First-principles data

* Cd4S3Te (P3m1, No. 156): DFT (PBEsol) E_f -0.5 eV per atom
* GaAl3N4 (P-43m, No. 215), (001) plane strained biaxially by +2%, remaining dimensions unchanged: DFT (PBE) frequency of the lowest Γ-point optical mode (negative values denote imaginary frequencies) 236.7 cm-1, ⟨ε∞⟩ 5.037
* Cs2PbSnI6 (P4/m, No. 83): PET-OMat-S (machine-learned potential) Hill shear modulus 6.13 GPa, E_VRH 16.18 GPa, elastic stiffness constant C11 19.42 GPa, elastic stiffness constant C12 12.85 GPa, elastic stiffness constant C13 9.38 GPa, elastic stiffness constant C33 35.41 GPa
* AlB2N2As (Cm, No. 8): DFT-LDA harmonic average of the effective mass of holes over crystal directions 1.012 m_0
* La2TiMnO6 (Fm-3m, No. 225): DFT (PBEsol) near-Fermi-level density of states (DOS, window half-width ≈ 0.2 eV) 0.285 states/eV per atom, spin polarization around the Fermi energy -94.55 %, largest atomic spin magnetic moment 1.129 μB
* TiIr2NiSi4 (Pm, No. 6): PET-OMat-S (machine-learned potential) E_f -0.4 eV per atom
* PtCoGeSi (Pmc21, No. 26), -3% axial strain in the [100] direction: SevenNet-l3i5 (machine-learned potential) total energy per atom referenced to zero strain 2.234 meV/atom, uniaxial stress (+ tensile, − compressive) -1.593 GPa
* MoN (P63/mmc), on the lattice of NbN: MACE-MPA-0 (machine-learned potential) frequency of the lowest Γ-point optical mode (negative values denote imaginary frequencies) -43.92 cm-1
* Hf2SnGeO8 (Cmm2): DFT (PBEsol) frequency of the lowest Γ-point optical mode (negative values denote imaginary frequencies) 88.53 cm-1, ⟨ε∞⟩ 4.661, mean long-wavelength refractive index 2.159
* CuFeSe2 (P3m1, No. 156), (0001) biaxial strain, ε = +0.75%: DFT-LDA magnetic moment 0.9 μB per atom
* LiMoPO5 (Pnma, No. 62), (100) biaxial strain, ε = +1%: SevenNet-0 (machine-learned potential) atomic volume 12 Å³ per atom
* Sn2SSe3 (C2, No. 5): PET-OMat-S (machine-learned potential) (remark: doubtful: it relaxed to a cell whose proportions differ from the given one's by over 8%; without LO-TO splitting) highest optical phonon frequency at Γ 319 cm-1
* InAl7 (P4/mmm): DFT (PBE) near-Fermi-level density of states (DOS, window half-width ≈ 0.2 eV) 0.384 states/eV per atom
* MnBiSbSe4, 2D form: DFT (PBEsol) largest atomic spin magnetic moment 4.103 μB
* ZrWMo2N4 (P-3m1, No. 164): PET-OMat-S (machine-learned potential) frequency of the lowest Γ-point optical mode (negative values denote imaginary frequencies) 97.24 cm-1
* W3MoS7Se (P3m1, No. 156), -1.5% axial strain in the [1-100] direction: DFT (PBE) (remark: doubtful) electron effective mass m* 0.58 m_0
* W3MoSe8 (P-6m2, No. 187): MACE-MPA-0+D3(BJ) (machine-learned potential) atomic volume 21 Å³ per atom
* PbLaAlO4 (I4mm): DFT (PBEsol) elastic-constant Debye temperature TD 394.7 K
* Hg2PBr (R3m), on the lattice of Hg2PI: PBE+D3 near-Fermi-level density of states (DOS, window half-width ≈ 0.2 eV) 0.127 states/eV per atom
* ZnIn2SiO6 (P-6m2, No. 187): DFT (PBEsol) E_f -1.7 eV per atom
* HfTe5 (Cmcm), -2% biaxial strain in the (010) plane: PBE+D3(BJ) a 3.877 Å, lattice parameter b 14.36 Å, unit cell dimension c 13.22 Å, ρ_calc 7.370 g/cc, mean nearest-neighbour (NN) spacing 2.884 Å, shortest center-to-vertex distance in the Te coordination polyhedron 2.807 Å; vs expt.: HfTe5 (Cmcm): a = 3.964, b = 14.443, c = 13.684 Å (10 K, powder diffraction, on the paper's own axes); unstrained HfTe5 (Cmcm): density 6.858 g/cm³ (X-ray lattice constants)
* LiY2Si2 (P4/mbm, No. 127): r2SCAN meta-GGA near-Fermi-level density of states (DOS, window half-width ≈ 0.2 eV) 0.572 states/eV per atom
* CsGaF4 (I-4m2, No. 119): DFT (PBE) calculated E_gap 5.3 eV
* InScO3 (P63/mmc, No. 194): DFT (PBE) E_f -2.5 eV per atom
* Pb3HfSn2O9 (P4/mmm, No. 123): SevenNet-l3i5 (machine-learned potential) (remark: without LO-TO splitting) highest optical phonon frequency at Γ 716 cm-1
* Cs2SnF6 (Fm-3m, No. 225): DFT-LDA frequency of the lowest Γ-point optical mode (negative values denote imaginary frequencies) 71.72 cm-1
* YHfC4 (Pmmm), -0.5% biaxial strain in the (001) plane: PET-OMat-S (machine-learned potential) atomic volume 10 Å³ per atom
* AlB3N4 (Pmm2, No. 25), P = 2 GPa: rev-vdW-DF2 maximum distance from N to its first-shell neighbors 1.584 Å, relative volume variation -5.003 %
* CaMgOS (P21/m, No. 11), 50% unlike-species pairs, Pm ordering: MACE-MPA-0+D3(BJ) (machine-learned potential) E − E(R3m ordering) -14.64 meV/atom
* α-PbO2-type TiO2, (100) biaxial strain, ε = -1.5%: DFT (PBE) (remark: doubtful) electron effective mass m* 2.10 m_0; vs expt.: unstrained TiO2 (anatase, I41/amd): electron mass 1 m_e (smallest effective mass, slightly oxygen-deficient)
* NbP (I41md, No. 109), +1.5% axial strain in the [001] direction: optB88-vdW total energy per atom referenced to zero strain 2.393 meV/atom, uniaxial stress (+ tensile, − compressive) 2.879 GPa
* Ba3SrMo4O16 (P1, No. 1), (010) biaxial strain, ε = +1.5%: DFT (PBEsol) total energy per atom referenced to zero strain 2.337 meV/atom, mean in-plane stress σ∥ (positive = tensile) 1.573 GPa